Simulation summary

Calculations on Ba5In4Te4S7(010) surface (#44) with r2SCAN yield an E_vac − E_VBM of 5.85 eV.

With r2SCAN, we obtain for LiCdPO4 (#33) an average volume per atom of 11.6 Å3/atom. In the lab, it shows a volume of 11.54 Å³/atom (diffraction).

Calculations on Mg2SnSiN4 (Pmn21) with r2SCAN yield a net spin moment of 0.00 μ_B/atom.

With r2SCAN+DMFT on the frontier bands at 600 K, paramagnetic, we obtain for SmVO3 (#62) (bands: r2scan, kelvin: 600) (remark: 4f levels left out; 4f moments left out) a paramagnetic gap from DMFT on the frontier bands of 1.8 eV and a persistent local magnetic moment along one axis in the paramagnetic state (frontier-band DMFT) of 2 μB.

Calculations on ZrP2 (#62) with r2SCAN yield a transport spin polarization (negative if minority spins dominate) of 0.00 %, a minimum directional plasma frequency of 1.58 eV, an ωp (maximum over directions) of 2.58 eV, a ρλ of 54.0 10⁻¹⁶ Ω m², a ρλ figure of merit along the optimum axis of 39.1 10⁻¹⁶ Ω m² and a resistivity times electron mean free path along the axis where the product is largest of 96.8 10⁻¹⁶ Ω m².

Calculations on Fe13Sn2 (#2) with r2SCAN yield a largest atom-resolved magnetic moment of 2.87 μB, a magnetization of 2.05 T, an absolute value of the spin polarization at EF of 38 % and an energy of the lowest non-ferromagnetic order relative to the ferromagnetic state of 75 meV per magnetic atom.

Calculations on Th2NiC2 (#139) with r2SCAN yield a volumetric mass density of 10.39 g/cm^3, a formation energy with respect to competing phases of -56 meV per atom, a cohesive energy Ec of 6.82 eV atom⁻¹ and a DOS at the Fermi level of 0.26 per eV per atom.

With r2SCAN, we obtain for NiTa2O6 (P42/mnm) a volumetric mass density of 8.45 g/cm^3, a formation energy with respect to competing phases of -32 meV per atom and a cohesive energy Ec of 6.87 eV atom⁻¹.

Calculations on TiMoN2 (P21/m) with r2SCAN yield an average volume per atom of 9.8 Å3/atom.

With r2SCAN+U, we obtain for LiIO3 (#173) a formation enthalpy of -1.09 eV atom⁻¹. As measured, it has a formation enthalpy of -503 kJ/mol (298 K).

Calculations on CdGaSbTe (#160) (shells: Sb 5p Te 5p) with PBEsol-1/2 on Sb 5p and Te 5p yield an Eg,dir − Eg (PBEsol-1/2 on Sb 5p and Te 5p) of 0.00 eV.

Calculations on Ba2V3O9 (P21) with PBEsol, on the structure from r2SCAN+U, of the electrons alone, at long wavelengths yield an index of refraction (GGA-PBEsol) of 2.070 and a PBEsol-calculated refractive-index anisotropy Δn of 0.125.

With HSE06, we obtain for Sr2Bi2Te5 (P-3m1) a calculated direct gap Eg^dir of 1.09 eV.

Calculations on TiAl4C4 (#164) with r2SCAN yield a shear modulus of 125 GPa and an elastic modulus (E) of 306 GPa.

With r2SCAN, we obtain for SrV4S8 (#160) a TD-DFT optical penetration depth δp at λ = 30.4 nm of 65.0 nm, a TD-DFT optical penetration depth δp at λ = 58.4 nm of 12.3 nm, a R(30.4 nm) from TDDFT of 0.20 % and a R(58.4 nm) from TDDFT of 14.2 %.

Calculations on Mg7Ag2 (#12) with r2SCAN yield a net spin moment of 0.00 μ_B/atom.

Calculations on the (010) surface of InNb3O9 (P21) with r2SCAN+rVV10 (remark: may be polar) yield a surface energy of 1.18 J/m2.

With r2SCAN, we obtain for TlPd2Se3 (#164) a bulk elastic modulus of 31 GPa.

With r2SCAN+rVV10, we obtain for AlTaO4(111) surface (#60) a surface energy of 1.73 J/m2.

With HSE06, on the structure from r2SCAN+U, we obtain for FeP3O9 (Cc) an optical dielectric constant of 2.82.

With r2SCAN, we obtain for CaCo2As2 (#139) a formation enthalpy of -0.60 eV atom⁻¹.

Calculations on Ba(N3)2 (#11) with r2SCAN yield a calculated Kane energy parameter of the lowest vertical band-to-band transition of 0.00 eV.

With r2SCAN, we obtain for Zr5Te6 (#164) a net spin moment of 0.00 μ_B/atom.

Calculations on Na2CuP (Cmcm) with r2SCAN+rVV10 (remark: without LO-TO splitting) yield a highest Γ-point phonon frequency of 378 cm^-1.